First-principles data

SmSF [No. 129], at a pressure of 16 GPa by HSEsol → net magnetization 1.67 Bohr magnetons per atom
Ru3Mg2O8 [No. 12] by SevenNet-l3i5 (machine-learned potential) (remark: doubtful: the cell is unstable against strain in DFT) → bulk modulus B_0 140 GPa
Cd2PtPd2O8 [No. 12] by GGA-PBEsol → heat of formation -0.71 eV atom⁻¹
NaMgSb [P4/nmm], +1% uniaxial strain along [110] by GGA-PBEsol (remark: without LO-TO splitting) → ω_max(Γ) 278 cm^-1
LuWF6 [Fm-3m] by PET-MAD-S 1.6 (machine-learned potential) → modulus of rigidity (Hill average) 31.29 GPa, isotropic Young's modulus in the Voigt–Reuss–Hill (VRH) scheme 84.55 GPa, C11 261.6 GPa, C12 11.34 GPa, C44 5.65 GPa, isotropic Poisson ratio (VRH) 0.351
cubic TiLaO3, at a pressure of 8 GPa by mBEEF → atomic volume 11.7 Å³ per atom [experiment: TiLaO3 (Pm-3m) at ambient pressure: volume = 12.05 Å³/atom (diffraction)]
C5FeSe5 [No. 15], +2% (100) biaxial strain by MS-PBEl → computed bandgap 1.70 eV
V2CdO6 [No. 38] by HSE → atomic volume 17.2 Å³ per atom [experiment: V2CdO6 (C2/m): volume = 12.01 Å³/atom (diffraction)]
MnCo2Ge [Fm-3m], -1.5% biaxial strain in the (001) plane by LDA → orbital moment m_orb of the most strongly magnetic element 0.018 μ_B, strain energy E_s 4.384 meV/atom, mean in-plane normal stress in the tension-positive convention -3.970 GPa
C2Cl4N3P [No. 63], +1% (001) biaxial strain by HSE06+D3 → computed bandgap 4.99 eV
NbU2 [No. 191] by LAK → atomic volume 20.1 Å³ per atom
Cu3N [No. 221] by LDA → aggregate compressional wave velocity V_P 5.588 km/s, isotropic aggregate V_S 2.596 km/s, Debye temperature Θ_D from the average sound velocity 368.6 K
CuCo3W2 [No. 166] by r²SCAN → ρ 13.54 g/cm³, mean nearest-neighbor separation 2.481 angstrom, unit-cell parameter a 4.671 angstrom, length of lattice vector c 11.84 angstrom, average W-site bond length (16 nearest neighbors) 2.801 angstrom
C2H7N3O2 [No. 2] by rVV10 → atomic volume 7.8 Å³ per atom [experiment: volume = 7.98 Å³/atom (293 K, diffraction)]
Cd2Zn4S2TeSe3 [Cm], -2% uniaxial strain along [001] by PET-OMAD-S+D3(BJ) (machine-learned potential) → strain energy E_s 1.806 meV/atom, uniaxial tensile stress (negative in compression) -1.215 GPa
GaCuDy2 [No. 123] by GGA-PBEsol (remark: not the ground state) → density of states N(E) averaged over approximately E_F ± 0.2 eV 4.791 states/eV per atom, Fermi-surface average of v_F 0.594 10⁵ m/s, degree of spin polarisation around E_F -84.89 %, largest on-site spin moment 4.682 μ_B
W6Ti7O30 [No. 143] by MACE-MPA-0 (machine-learned potential) → atomic volume 12.8 Å³ per atom
GaCoMoC [No. 164] by HSE → computed bandgap 0.00 eV
InAl5P2As4 [No. 156] by WC → hole effective mass (harmonic mean over directions) 0.261 m_e
Au2Sr2PAs [No. 187], under uniaxial strain of -1.2% in the [11-20] direction by MACE-MPA-0 (machine-learned potential) → atomic volume 24.3 Å³ per atom
ZnBa3As2O [No. 123], at a pressure of 2 GPa by r²SCAN → ΔV/V_0 -5.187 %
Ga2CaSr2P4 [No. 1], under uniaxial strain of +1.5% in the [100] direction by r²SCAN0 → computed bandgap 2.66 eV
Co5W [No. 65], (001) biaxial strain, ε_∥ = +2.4%, ε_⊥ = 0 by r²SCAN → density of states N(E) averaged over approximately E_F ± 0.2 eV 0.900 states/eV per atom, degree of spin polarisation around E_F -44.53 %, largest on-site spin moment 1.675 μ_B
CdNiF6 [No. 148] by HSE → computed minimum direct band gap 3.855 eV, hole effective mass (harmonic mean over directions) 3.268 m_e
Cu2P2O7 [No. 14] by PET-OMat-S (machine-learned potential) → atomic volume 11.3 Å³ per atom [experiment: Cu2P2O7 (C2/m): volume = 10.91 Å³/atom (diffraction)]
Co6LaAs2 [No. 123] by GGA-PBEsol → atomic volume 14.0 Å³ per atom
SnHf2Se6 [No. 12], shear strain of +3.6% between the [010] and [100] directions by B3PW91 → computed bandgap 1.25 eV
AlIn2PAs2 [No. 156] by SCAN → atomic volume 25.4 Å³ per atom
PdMnSeS3 [No. 8], under uniaxial strain of -0.8% in the [010] direction by rev-vdW-DF2 → largest on-site spin moment 2.624 μ_B, strain energy E_s 0.432 meV/atom, uniaxial tensile stress (negative in compression) -0.881 GPa
CoRu5W2 [No. 38] by HSE12 → atomic volume 13.3 Å³ per atom
W3Au [Pm-3n] by PET-OMat-S (machine-learned potential) → atomic volume 16.4 Å³ per atom
TiSi [Pm-3m] by GGA-PBEsol → computed bandgap 0.00 eV [experiment: TiSi (Pnma): band gap = 0 eV (metallic, no gap)]